Calculations on tetragonal rutile tin dioxide (under an applied pressure of 8 GPa) with DFT (PBEsol) yield a volume of 11.7 Å³ per atom. In experiments on SnO2 (P42/mnm) at ambient pressure, the volume is 11.97 Å³/atom (diffraction). Calculations on CaH2O2 in P-3m1, #164 with GW (G0W0@LDA) yield a theoretical band gap of 6.96 eV. With PBE+D3(BJ)-ATM, we obtain for ZrSnO3 in R3m, #160 a volume of 14.7 Å³ per atom. With MACE-MPA-0+D3(BJ) (machine-learned potential), we obtain for 2H-SiC in P63mc (-1% uniaxial strain along [0001]) a volume of 10.3 Å³ per atom. As measured, unstrained SiC (P63mc) has a volume of 10.34 Å³/atom (diffraction).